Computed values

Calculations on B2 CoHf (Pm-3m) with r2SCAN+rVV10 yield a computed band gap of 0.00 eV.
With HSE06, we obtain for Ga8As5Sb3 (No. 160) a computed band gap of 0.18 eV.
With evGW0@r2SCAN, we obtain for CaMgBiI (R-3m) a computed band gap of 2.41 eV.
As measured, unstrained BaSe3 (P-421m) has a band gap of 1.6 eV (powder, optical absorption edge). With sX-LDA, we obtain for BaSe3 (No. 113) (+3.6% [100] uniaxial strain) a computed band gap of 1.35 eV.
With HSE06, we obtain for InAlGe2 (No. 123) a computed band gap of 0.00 eV.
With LDA, we obtain for Ba2HgO2Br2 (No. 12) (+2.4% [001] uniaxial strain) a computed band gap of 3.25 eV.
With DD-RSH-CAM, we obtain for MgCdZn2Te3S (No. 8) a computed band gap of 2.02 eV.
With HSEsol, we obtain for PtPdSi (F-43m) a computed band gap of 0.00 eV.
With HSE12s, we obtain for LaAl3 (No. 59) a computed band gap of 0.00 eV.
Experiment gives MgSnO3 (phase not stated) an optical gap of 3.38 eV (film, direct allowed, spray-deposited from 1:1 Mg:Sn solution, annealed at 500 C, Tauc plot). Calculations on MgSnO3 (No. 38) with HSE06 yield a computed band gap of 3.28 eV.
Calculations on In5As4Sb (I-4m2) with B3LYP yield a computed band gap of 0.20 eV.
Experimentally, MgSiAs2 (I-42d) at ambient pressure has a band gap of 1.83 eV. Calculations on chalcopyrite MgSiAs2 (at a pressure of 1 GPa) with TASK yield a computed band gap of 2.08 eV.
Measurements on unstrained SiO2 (phase not stated) find a band gap of 9.0 eV (indirect). With HSE06, we obtain for coesite (SiO2) ((010) in-plane biaxial strain of -0.5%) a computed band gap of 7.69 eV.
Calculations on Zr3C (No. 71) with HISS yield a computed band gap of 0.00 eV.
Calculations on In2Ga2Al3N7 (No. 160) with AM05 yield a computed band gap of 0.77 eV.
Calculations on GaGeP (P3m1) (+1.5% shear strain between [0001] and [11-20]) with HSE06 yield a computed band gap of 1.40 eV.
Calculations on SrZn2O3 (No. 71) ((001) in-plane biaxial strain of -4.5%) with PBEsol yield a computed band gap of 1.13 eV.
With PBEsol+D3(BJ), we obtain for InSBr (No. 156) a computed band gap of 2.09 eV.
With SCAN+rVV10, we obtain for LiHfNO (No. 59) a computed band gap of 2.28 eV.
With GW (G0W0 from PBE), we obtain for L12 NbRh3 a computed band gap of 0.00 eV.
With HSE06, we obtain for CsYSTe (No. 160) a computed band gap of 1.95 eV.
With PBEsol, we obtain for Y2ZrInO (No. 123) a computed band gap of 0.00 eV.
With HSE06, we obtain for Ba2MgSi (No. 38) (constrained to the Ba2AlSi lattice) a computed band gap of 0.00 eV.
Calculations on FeTaTe3 (No. 11) with HSE12 yield a computed band gap of 0.00 eV.